Q: What does HSE06+BSE give for HfO2 [Pca21] (-3% biaxial strain in the (001) plane)?
A: The RI at 589 nm (incl. excitons) is 2.258.
Experiment gives unstrained HfO2 (phase not stated) a refractive index of 1.95 (infrared).

Task: estimate the PBEsol result for BaYS2F [P4/mmm].
Answer: electron band mass 0.35 m_e

Q: What does r²SCAN give for Cs3Ag2Cl2Br3 [I4/mmm] (+2% uniaxial strain along [110], other dimensions held) (remark: without LO-TO splitting)?
A: The maximum zone-center phonon frequency (no LO-TO splitting) is 190 1/cm.

Q: What does LAK give for VW2NbSi8 [P4/mmm]?
A: The D(E) averaged from about 0.4 eV below to about 0.4 eV above EF is 0.248 states/eV per atom.

Task: estimate the SOGGA11 result for CsAgF5 [C2/m].
Answer: enthalpy of formation -1.49 eV per atom

Q: What does HSE06 give for RhNiCu2 [Pmm2] (remark: doubtful)?
A: The volume per atom is 12.5 Å3/atom.

Task: estimate the HSE06 result for Hf2ZrTiSe8 [C2/m].
Answer: calculated bandgap energy 0.73 eV

Q: What does r²SCAN give for D022 VNi3 [I4/mmm] (+0.75% biaxial strain in the (001) plane) (remark: without LO-TO splitting)?
A: The maximum zone-center phonon frequency (no LO-TO splitting) is 271 1/cm.

Task: estimate the PET-OMat-S (machine-learned potential) result for Rh2CuAl3 [Cmmm] (remark: without LO-TO splitting).
Answer: maximum zone-center phonon frequency (no LO-TO splitting) 341 1/cm

Task: estimate the PBEsol result for VFePtPd [I-4m2] (remark: doubtful).
Answer: incompressibility 217 GPa

Q: What does r²SCAN give for Rh2In2Sn [P-3m1] (-1.5% biaxial strain in the (0001) plane)?
A: The min. optical phonon freq. at Γ (imag. as negative) is 118.4 1/cm.

Task: estimate the r²SCAN result for MgCd2WO6 [R3] (at 2.5 GPa).
Answer: min. optical phonon freq. at Γ (imag. as negative) 32.65 1/cm, average electronic part of the relative permittivity 4.931, orientationally averaged refractive index in the long-wavelength limit 2.221 and Δn (ne − no) -0.031

Q: What does r²SCAN give for CdZn3Se2Te2 [Pm] (-2.4% biaxial strain in the (010) plane)?
A: The min. optical phonon freq. at Γ (imag. as negative) is 37.95 1/cm.

Q: What does PBEsol give for CsTl2InBr4 [P2/m] (on the lattice of RbTl2InBr4) (remark: without LO-TO splitting)?
A: The maximum zone-center phonon frequency (no LO-TO splitting) is 108 1/cm.

Q: What does HSE06 give for ilmenite-type MgGeO3 [R-3] (+3% biaxial strain in the (10-10) plane)?
A: The min. optical phonon freq. at Γ (imag. as negative) is 188.3 1/cm.

Task: estimate the MACE-MPA-0 (machine-learned potential) result for HgBeZn2S2Se2 [P2].
Answer: polycrystalline transverse sound velocity 2.234 km/s and elastic Debye temperature θD 266.2 K

Task: estimate the HSE06 result for ordered CdS0.8Te0.2 [I-4m2].
Answer: calculated bandgap energy 1.34 eV
Measurements on CdS0.8Te0.2 (alloy, wurtzite, P63mc) find an optical gap of 2.0 eV (film, direct allowed transition, optical transmission).

Q: What does r²SCAN give for Rb2ThAu2S4 [C2/m] (remark: doubtful)?
A: The directionally averaged hole effective mass (harmonic mean) is 0.506 m_e.

Task: estimate the PET-OMat-S (machine-learned potential) result for WPtAg [P4/nmm] (+2.4% biaxial strain in the (001) plane, other dimensions held) (remark: without LO-TO splitting).
Answer: maximum zone-center phonon frequency (no LO-TO splitting) 190 1/cm

Task: estimate the r2SCAN+D4 result for AgZn2GaSe4 [I-42m] (+2.4% uniaxial strain along [110]).
Answer: strain-induced change in total energy 2.716 meV per atom and axial stress under uniaxial loading (tensile positive) 1.542 GPa

Task: estimate the HSE06 result for Mn4Zn3GaSi4 [Amm2] (on the lattice of Mn4Zn3GaGe4).
Answer: D(E) averaged from about 0.4 eV below to about 0.4 eV above EF 0.239 states/eV per atom, near-EF spin polarization 8.67 % and maximum site-projected spin moment 4.112 μ_B

Q: What does r²SCAN give for TaCr2Mn [F-43m]?
A: The D(E) averaged from about 0.2 eV below to about 0.2 eV above EF is 0.504 states/eV per atom and the Fermi velocity averaged over the Fermi surface is 2.599 10⁵ m/s.

Task: estimate the HSE06 result for Fr2MnI4Cl2 [I4/mmm] (remark: doubtful: the run may have ended in a false, metastable or unconverged electronic or spin state).
Answer: calculated bandgap energy 0.00 eV

Q: What does SevenNet-0 (machine-learned potential) give for Sn3AsO4F3 [R3]?
A: The polycrystalline shear modulus in the Voigt-Reuss-Hill approximation is 9.38 GPa, the Hill-averaged Young's modulus is 20.99 GPa, the C11 is 17.20 GPa, the C12 is 0.91 GPa, the C13 is 2.77 GPa and the C33 is 43.65 GPa.

Task: estimate the HSE06 result for TiIr3O8 [R-3].
Answer: calculated bandgap energy 0.00 eV

Q: What does PBEsol give for Sr2Ru4Ge2AsP [Amm2] (-2% biaxial strain in the (100) plane)?
A: The volume per atom is 17.7 Å3/atom.

Q: What does HSE03 give for BeSnPAs [I212121]?
A: The calculated bandgap energy is 1.21 eV.

Q: What does r²SCAN give for Sb2Te2Se [Immm]?
A: The enthalpy of formation is -0.11 eV per atom.

Q: What does revTPSS give for BaLa2Se3 [P-3m1] (+2.4% shear strain between [11-20] and [0001])?
A: The D(E) averaged from about 0.2 eV below to about 0.2 eV above EF is 0.459 states/eV per atom.

Q: What does r2SCAN+D3(BJ) give for 1T-HfSe2 [P-3m1]?
A: The calculated bandgap energy is 0.81 eV.
When it is measured, the band gap is 1.1 eV.

Task: estimate the PBEsol result for face-centered cubic Ru.
Answer: incompressibility 344 GPa
Measurements on Ru (P63/mmc) find a bulk modulus of 320.8 GPa (300 K).

Task: estimate the HSE06 result for MgCO3 [P321] (+1% uniaxial strain along [0001]).
Answer: calculated bandgap energy 6.90 eV